Computed values

r²SCAN+U gives KNiPaO4 (No. 74) a size of the Ni NMR quadrupolar coupling CQ of 22.5 MHz and a highest pure quadrupole resonance frequency of nickel of 11.3 MHz.

r2SCAN gives SrTaO3 (Pnma) a λ_dip (reflectance) of 420 nm and a minimum reflectance of the dip of 2 %.

r²SCAN shifted to the HSE06 gap gives sodium gallium hydride (No. 63) an E_onset (direct absorption, α = 1/μm) of 6.22 eV, a calculated optical absorption onset relative to Eg of 0.29 eV, an E_onset (direct absorption, α = 10/μm) of 6.50 eV, a direct contribution to the absorption coefficient at 589 nm of 0.00 per μm and a η_max of an ideal 0.5 μm thick solar cell (direct transitions only) of 0.0 %.

r2SCAN gives Nb6Si5 (No. 72) a spectral reflectance R(λ) at 450 nm of 51 %, a spectral reflectance R(λ) at 550 nm of 50 %, a spectral reflectance R(λ) at 633 nm of 50 % and a spectral reflectance R(λ) at 650 nm of 50 %.

r2SCAN gives Sr6Mg7 (R-3m) a bulk modulus of 22 GPa.

r²SCAN+rVV10 shifted to the HSE06 gap predicts that Rb2KGaAs2 (No. 72) has a refractive index in the long-wavelength limit of 2.61, an electronic part of the relative permittivity (εel) of 6.81, an index of refraction at 589 nm of 3.21, a zero-frequency electronic birefringence Δn(0) of 0.127, a Δn at 589 nm of 0.147 and an E_onset (direct absorption, α = 1/μm) of 1.49 eV.

r2SCAN predicts that BaPt2Zn3 (No. 191) has a size of the Zn NMR quadrupolar coupling CQ of 28.7 MHz and a highest pure quadrupole resonance frequency of zinc of 8.42 MHz.

r2SCAN predicts that CeSi (Pnma) has an interband ε2 at 3 eV of 15 and an interband ε2 at 5 eV of 9.1.

r2SCAN gives half-Heusler TiCoAs (F-43m) an electron density-of-states effective mass of 5.6 m_e, an effective density of states in the conduction band at 300 K of 3.3e+20 cm⁻³, an energy separation to the next conduction band of 0.20 eV, a hole effective mass mh* of 1.2 m_e, a hole DOS effective mass of 5.8 m_e and a 300 K effective density of valence-band states NV of 3.5e+20 cm⁻³.

HSE06 gives RbKGeSeS2 (C2/m) a calculated lowest direct bandgap of 3.10 eV and a calculated fundamental gap including spin–orbit effects of 2.85 eV.

r²SCAN+rVV10 gives C4H6N3NaO6 (No. 14) a V/N of 10 Å³ per atom. In experiments on it, the volume is 10.50 Å³/atom (293 K, diffraction).

r2SCAN predicts that LaRh2B2N (No. 139) has a L* (CIELAB colour) of 75, a color coordinate a* of -1, a CIELAB b* (+ yellow, − blue) of -1 and a chroma (C*ab) of 1.

r2SCAN predicts that Li3Sc2NpS6 (No. 12) has an electron density-of-states effective mass of 1.1 m_e, an effective density of states in the conduction band at 300 K of 2.9e+19 cm⁻³, an energy separation to the next conduction band of the same spin of 0.01 eV, a hole effective mass mh* of 5.3 m_e, a hole DOS effective mass of 4.7 m_e and a 300 K effective density of valence-band states NV of 2.6e+20 cm⁻³.

r2SCAN predicts that SrMg3Cu2 (No. 191) has a bare Drude plasma energy of 4.95 eV, a lowest unscreened intraband plasma energy over electric-field directions of 4.07 eV, a lowest plasmon energy ħω_pl of 10.48 eV, a localised surface plasmon Q factor (−ε1/ε2) for 633 nm light of 1.6, a solar absorptivity of the opaque material of 20 % and a fraction of daylight transmitted by a 10-nm-thick film of 39 %.

r2SCAN gives UCr2Si2 (No. 139) a plasma frequency ωp of 1.99 eV, a Fermi velocity vF (rms) of 1.73 ×10⁵ m/s, a ρ0 × λ of 29.6 ×10⁻¹⁶ Ω m², a minimum plasma frequency of 1.63 eV, a maximum plasma frequency of 2.14 eV and a ρ0λ along the best axis of 24.7 ×10⁻¹⁶ Ω m².

r2SCAN predicts that Ti4WCo5 (No. 123) has a V/N of 13 Å³ per atom.

r2SCAN gives Y6BiO12 (No. 148) an average partial charge on yttrium by Bader partitioning of 2.24 e, an average partial charge on bismuth by Bader partitioning of 2.61 e and an average partial charge on oxygen by Bader partitioning of -1.34 e.

r²SCAN+U shifted to the HSE06 gap gives Bi2ZnCrO6 (Cm) a refractive index in the long-wavelength limit of 2.37, an electronic part of the relative permittivity (εel) of 5.60, an index of refraction at 589 nm of 2.50, a zero-frequency electronic birefringence Δn(0) of 0.114, a Δn at 589 nm of 0.156 and an E_onset (direct absorption, α = 1/μm) of 2.39 eV.

r2SCAN gives Ni3AgSb8 (No. 148) a bare Drude plasma energy of 3.24 eV, a lowest plasmon energy ħω_pl of 16.36 eV, a localised surface plasmon Q factor (−ε1/ε2) for 633 nm light of 0.11, a solar absorptivity of the opaque material of 34 %, a fraction of daylight transmitted by a 10-nm-thick film of 12 % and a hyperbolic window width of 0.00 eV.

r2SCAN gives SrRhIrSn2 (P4/nmm) a Sr 4d partial density of states at the Fermi level per eV per Sr atom of 0.37, a Rh 4d partial density of states at the Fermi level per eV per Rh atom of 0.62, an Ir 5d partial density of states at the Fermi level per eV per Ir atom of 0.28, a Sn 5s partial density of states at the Fermi level per eV per Sn atom of 0.046 and a Sn 5p partial density of states at the Fermi level per eV per Sn atom of 0.41.

r²SCAN+rVV10 shifted to the HSE06 gap predicts that nitromagnesite (Mg(NO3)2·6H2O) has a refractive index in the long-wavelength limit of 1.51, an electronic part of the relative permittivity (εel) of 2.27, an index of refraction at 589 nm of 1.52, a zero-frequency electronic birefringence Δn(0) of 0.193, a Δn at 589 nm of 0.205 and an Abbe number of 51. Experiment gives Mg(NO3)2·6H2O (P21/c) a refractive index of 1.344 (at 589 nm, least principal value).

r²SCAN+rVV10 gives Mg2In5Bi4 (No. 10) a Vzz at the Mg nucleus of -0.29 ×10²¹ V/m², a Mg-site field-gradient asymmetry parameter of 0.37, a size of the Mg NMR quadrupolar coupling CQ of 1.38 MHz and a highest pure quadrupole resonance frequency of magnesium of 0.403 MHz.

r²SCAN+rVV10 predicts that NaH2AsO4·H2O (No. 11) has an electron mass parallel to the b-axis of 0.54 m_e, an effective mass of electrons normal to the (100) plane of 0.54 m_e and a c-axis electron effective mass of 0.60 m_e.

HSE06 gives Rb6BrCl5 (No. 12) a calculated Eg of 6.0 eV.

r2SCAN predicts that La4PtGa12 (No. 229) has a plasma frequency ωp of 3.53 eV, a Fermi velocity vF (rms) of 5.87 ×10⁵ m/s and a ρ0 × λ of 24.8 ×10⁻¹⁶ Ω m².

r2SCAN gives Ni2Ga (C2/m) an average QTAIM atomic volume of Ni of 11.3 Å^3 and an average QTAIM atomic volume of Ga of 11.4 Å^3.

r2SCAN predicts that Mg2PdAu (No. 123) has a L* (CIELAB colour) of 90, a color coordinate a* of 2, a CIELAB b* (+ yellow, − blue) of 7 and a chroma (C*ab) of 7.

r2SCAN predicts that TiFe2Ni (No. 123) has an average QTAIM atomic volume of Ti of 9.3 Å^3, an average QTAIM atomic volume of Fe of 12.8 Å^3 and an average QTAIM atomic volume of Ni of 13.8 Å^3.

r2SCAN predicts that Zr12AuIn3 (P4/mmm) has a Fermi-level DOS including spin-orbit effects of 0.91 per eV per atom.

r2SCAN gives Ba2Ag3AuGa4 (No. 115) a ratio of absorption cross-section to particle volume for a small sphere suspended in water at wavelengths of 400 to 700 nm of 28 μm²/μm³ and a ratio of absorption cross-section to particle volume for a small sphere suspended in water at wavelengths of 700 to 1350 nm of 4.4 μm²/μm³.

r2SCAN gives BaLa2Mg3 (No. 123) a hyperbolic window width of 0.00 eV and a ⟨ε2^inter⟩ (800–2500 nm) of 33.

r²SCAN+rVV10 gives C8H9ClN4O (No. 2) a Vzz at the O nucleus of 14.4 ×10²¹ V/m², an O-site field-gradient asymmetry parameter of 0.50, a size of the O NMR quadrupolar coupling CQ of 8.90 MHz, a highest pure quadrupole resonance frequency of oxygen of 2.56 MHz, a Vzz at the Cl nucleus of -3.84 ×10²¹ V/m² and a Cl-site field-gradient asymmetry parameter of 0.44.